Calculated properties

| Formula | Space group | System | Theory | Remark | Result | experiment |
|---|---|---|---|---|---|---|
| CdZnSe$_2$ | Cm, No. 8 | (010) slab, 8.3 Å thick film | PBE | - | calculated bandgap 1.81 eV | bulk CdZnSe2 (alloy, F-43m): band gap 2.1 eV (experimental value quoted from Adachi's 2009 compilation) |
| TaNbP$_2$ | Cm, No. 8 | - | PET-OMat-S (machine-learned potential) | - | volume per atom 16.0 Å³/atom | - |
| zhangpeishanite (BaFCl) | - | (100) slab, 4.3 Å thick film | PBEsol | - | E$_{vac}$ − E$_{CBM}$ 1.63 eV | - |
| Sn$_3$SiGe$_4$ | P$\bar{4}$3m, No. 215 | - | PET-MAD-S 1.6 (machine-learned potential) | - | ΔE$_f$ 0.05 eV atom⁻¹ | - |
| antifluorite Mg$_2$Ge | - | - | WC | - | longitudinal acoustic velocity (polycrystalline average) 6.138 km/s; polycrystalline transverse sound velocity 3.853 km/s; Θ$_D$ (elastic) 452.4 K | Debye temperature 492 K (from elastic constants measured by sound velocities at 80-300 K) |
| SiGe | P3m1, No. 156 | V$_{Si}^{0}$ (site 1 of 3), Ge-rich limit, 24-atom supercell under +1.5% (0001) biaxial strain ({111} of the parent cubic lattice) | PBEsol | - | E$_{form}$ 2.41 eV | - |
| Y$_6$Cd$_2$AlGaS$_{14}$ | P3, No. 143 | - | PET-MAD-S 1.6 (machine-learned potential) | - | volume per atom 21.3 Å³/atom | - |
| Cu$_4$OSe | P$\bar{4}$3m, No. 215 | (110) slab, 13.2 Å thick film | PBE | doubtful: it includes the strain energy of another functional's geometry | γ$_{surf}$ 0.20 J/m² | - |
| CaAl2Ga2O7 | P-1 | - | SCAN | - | average electron effective mass 0.41 m₀ | - |
| Ca$_2$As | I4/mmm, No. 139 | (100) slab, 6.9 Å thick film | PBE | - | work function Φ 2.90 eV | - |
| K$_3$AuSi$_4$ | Pmmn, No. 59 | - | PBEsol | - | directional harmonic mean hole mass ⟨1/m$_h$*⟩⁻¹ 0.469 m₀ | - |
| PbBr$_2$ | R$\bar{3}$m, No. 166 | 2D sheet, 5 layers thick | rVV10 | - | average nearest-neighbor distance ⟨d$_{NN}$⟩ 3.083 Å; geometric thickness (center to center of the outermost atoms) 28.34 Å; mean interlayer d-spacing 6.232 Å | - |
| SnGe | P6$_3$mc, No. 186 | (10$\bar{1}$0) slab, hydrogen-terminated film, 3.7 Å thick | PBE | - | E$_{vac}$ − E$_{CBM}$ 3.48 eV | - |
| Mg$_2$CdZnO$_4$ | P4/mmm, No. 123 | P$_{O}$ (next to 2 Cd and 4 Mg), 1 of 16 replaced | r2SCAN+D3(BJ)-ATM | - | ΔE$_{sub}$ 7.19 eV | - |
| Y2Zr2O7 | Fd-3m | - | PBE | - | average electron effective mass 0.73 m₀ | - |
| ZrWC | P3m1, No. 156 | H$_{i}^{0}$, cell size N$_{atoms}$ = 27 | PBE | - | electronic DOS in a window of about ±0.4 eV centered on the Fermi energy 0.499 states/eV per atom | - |
| InGaSeTe | R3m | Bi substituting for Te, 1 in 7 | r2SCAN+D3(BJ) | - | unit-cell parameter a 4.079 Å; unit-cell edge length c 24.80 Å; average bond length at the dopant site (3 nearest neighbors) 2.688 Å; change in average atomic volume -0.406 % | - |
| WMoB | P3m1, No. 156 | V$_{B}^{0}$, cell size N$_{atoms}$ = 27 | PBEsol | - | avg. 1NN radial relaxation around the defect (+ outward, − inward) -0.033 Å; maximum atomic displacement in the host lattice 0.072 Å | - |
| L12 TiRh$_3$ | - | Rh$_{Ti}^{0}$, cell size N$_{atoms}$ = 32 | r2SCAN | - | electronic DOS in a window of about ±0.4 eV centered on the Fermi energy 0.830 states/eV per atom | - |
| Ir$_2$Cu | I4/mcm, No. 140 | (101) slab, 8.8 Å thick film | PBEsol | - | electronic DOS in a window of about ±0.2 eV centered on the Fermi energy 1.106 states/eV per atom | - |
| RuNiSi$_4$ | P4/mmm, No. 123 | (101) slab, 12.7 Å thick film | PBEsol | doubtful: the cells may differ in a second way, such as a distortion that only some of them made, so their differences needn't come from the stated change | γ$_{surf}$ 1.16 J/m² | - |
| BaTaSbO$_6$ | P312, No. 149 | - | PBE | - | directional harmonic mean hole mass ⟨1/m$_h$*⟩⁻¹ 1.893 m₀ | - |
| Zr$_3$Ti$_5$N$_4$ | Amm2, No. 38 | - | PBE | - | electronic DOS in a window of about ±0.4 eV centered on the Fermi energy 0.540 states/eV per atom | - |
| As$_2$Se$_3$ | C2/m, No. 12 | 2D sheet, 2 layers thick | HSE06@PBE | - | E$_{vac}$ − E$_{CBM}$ 4.19 eV | - |
| brookite TiO$_2$ | - | (010) slab, 9.3 Å thick film | PBE | - | E$_{vac}$ − E$_{CBM}$ 5.29 eV | TiO2 (rutile, P42/mnm): electron affinity 3.9 eV (approximate) |
| TiGa$_3$O$_6$ | R3, No. 146 | - | PBE | doubtful | electronic DOS in a window of about ±0.4 eV centered on the Fermi energy 0.321 states/eV per atom; spin polarisation near the Fermi level 90.92 % | - |
| RuNiAl$_6$ | P$\bar{6}$m2, No. 187 | - | LDA | - | ΔE$_f$ -0.44 eV atom⁻¹ | - |
| MnFe | P4/mmm, No. 123 | (110) slab, 3.4 Å thick film | PBEsol | doubtful | work function Φ 4.77 eV | - |
| TiNbRu$_4$Al$_2$ | P4/mmm, No. 123 | Zn$_{Al}$ (site 1 of 2), 1 of 8 replaced | r2SCAN | - | electronic DOS in a window of about ±0.4 eV centered on the Fermi energy 0.648 states/eV per atom | - |
| Co3Fe2NiP4 | Pmm2 | - | r2SCAN | doubtful: it includes the strain energy of another functional's geometry | excess enthalpy over a mechanical mixture of Pmm2 Co$_3$Ni$_3$P$_4$ and Pmm2 Co$_3$Fe$_3$P$_4$ -7.459 meV atom⁻¹ | - |
| Pt$_4$S$_4$TeSe$_3$ | - | Ga$_{Pt}$ (next to 3 S and 3 Se) in a sheet, x_Ga = 8.33% | PBE | doubtful | net spin magnetic moment per cell 0.489 Bohr magnetons; maximum atom-resolved spin moment 0.075 Bohr magnetons | - |
| GaAl$_2$PSb$_2$ | Cm, No. 8 | - | r2SCAN | - | volume per atom 26.0 Å³/atom | - |